orthorhombic Sr2CaAu in Pnma
functional: MS-PBEl
remark: doubtful: it includes the strain energy of another functional's geometry
enthalpy of formation: -0.43 eV atom⁻¹

monoclinic GeSeTe in P2_1/m
functional: r²SCAN+rVV10
enthalpy of formation: -0.10 eV atom⁻¹

CaScCu2Ge2 in P-3m1
functional: MS1
enthalpy of formation: -0.59 eV atom⁻¹

monoclinic Sr2Ca6Si3Ge in Pm
functional: PBEsol
enthalpy of formation: -0.51 eV atom⁻¹

monoclinic Ba2GeAs2 in P2_1/c
functional: mBEEF
remark: doubtful: it includes the strain energy of another functional's geometry
enthalpy of formation: -1.04 eV atom⁻¹

Ga2Ti2O7 in P21/c
functional: MACE-MPA-0 (machine-learned potential)
enthalpy of formation: -2.60 eV atom⁻¹

tetragonal FeCoPt2 in I4/mmm
functional: LDA
remark: doubtful: it includes the strain energy of another functional's geometry
enthalpy of formation: -0.10 eV atom⁻¹

CsRbAg6Te2S2 in Cm
functional: r2SCAN
enthalpy of formation: -0.47 eV atom⁻¹

tetragonal MgHgZn2Se4 in I-4
functional: LDA
enthalpy of formation: -0.67 eV atom⁻¹

cubic AuSnBi in F-43m
functional: vdW-DF3-opt2
remark: doubtful: it includes the strain energy of another functional's geometry
enthalpy of formation: -0.05 eV atom⁻¹

orthorhombic Mn5Ga6 in Immm
functional: HSE06
remark: doubtful: it includes the strain energy of another functional's geometry
enthalpy of formation: -0.03 eV atom⁻¹

tetragonal Fe3RhCo2 in P4/mmm
functional: PET-OMat-S (machine-learned potential)
enthalpy of formation: -0.04 eV atom⁻¹

monoclinic Pb4SSe2Te in C2/m
functional: PET-MAD-S 1.6 (machine-learned potential)
enthalpy of formation: -0.63 eV atom⁻¹

orthorhombic IrGaGe2 in Cmcm
functional: vdW-DF3-opt2
remark: doubtful: it includes the strain energy of another functional's geometry
enthalpy of formation: -0.21 eV atom⁻¹

monoclinic Mg2AlGaTe2Se3 in C2/m
functional: rev-vdW-DF2
enthalpy of formation: -0.74 eV atom⁻¹

monoclinic Na2CdSiSeS3 in Cm
functional: r²SCAN+D3(BJ)
remark: doubtful: it includes the strain energy of another functional's geometry
enthalpy of formation: -1.08 eV atom⁻¹

tetragonal barium orthogermanate in I4/mmm
functional: PBEsol
enthalpy of formation: -2.46 eV atom⁻¹

hexagonal Y3MnAl3SiGe in P-6
functional: r2SCAN
remark: doubtful
enthalpy of formation: -0.69 eV atom⁻¹

orthorhombic Mg2CaZnO4 in Pmm2
functional: RPA@r²SCAN
remark: doubtful: it includes the strain energy of another functional's geometry
enthalpy of formation: -2.67 eV atom⁻¹

orthorhombic WTa2Ru5 in Fmm2
functional: r2SCAN
enthalpy of formation: -0.14 eV atom⁻¹

monoclinic ZnCdHg6S4Te2Se2 in Cm
functional: PET-OMAD-S (machine-learned potential)
enthalpy of formation: -0.25 eV atom⁻¹

Ba2Nb2O7 in C2/m
functional: PBEsol
enthalpy of formation: -2.89 eV atom⁻¹

Sr8ZnAg in Cmmm
functional: PET-OMat-S (machine-learned potential)
enthalpy of formation: -0.08 eV atom⁻¹

orthorhombic NiYb in Pnma
functional: PET-OMat-S (machine-learned potential)
remark: doubtful: it relaxed to a cell whose proportions differ from the given one's by over 8%
enthalpy of formation: -0.53 eV atom⁻¹
experiment: formation enthalpy -56 kJ/mol (direct reaction calorimetry)

orthorhombic TiRu3P2 in Pmc2_1
functional: r²SCAN+D3(BJ)-ATM
enthalpy of formation: -0.86 eV atom⁻¹

trigonal Nb3S4 in P-3m1, two-dimensional crystal, number of layers: 1
functional: LDA
remark: doubtful: it includes the strain energy of another functional's geometry
enthalpy of formation: -1.31 eV atom⁻¹

hexagonal Ru7Ir3 in P-6m2
functional: r2SCAN
enthalpy of formation: 0.00 eV atom⁻¹

monoclinic niobium diarsenide in C2/m
functional: LDA
remark: doubtful: it includes the strain energy of another functional's geometry
enthalpy of formation: -0.59 eV atom⁻¹

tetragonal CaLa4Zn5 in P4/mmm
functional: r²SCAN+rVV10
enthalpy of formation: -0.30 eV atom⁻¹

monoclinic Sb2OSSe in C2/m
functional: MACE-MPA-0+D3(BJ) (machine-learned potential)
enthalpy of formation: -0.74 eV atom⁻¹

Ti8Fe3CoIn4 in P1
functional: r2SCAN
enthalpy of formation: -0.17 eV atom⁻¹

KAgInCl6 in C2
functional: LDA
remark: doubtful: it includes the strain energy of another functional's geometry
enthalpy of formation: -1.25 eV atom⁻¹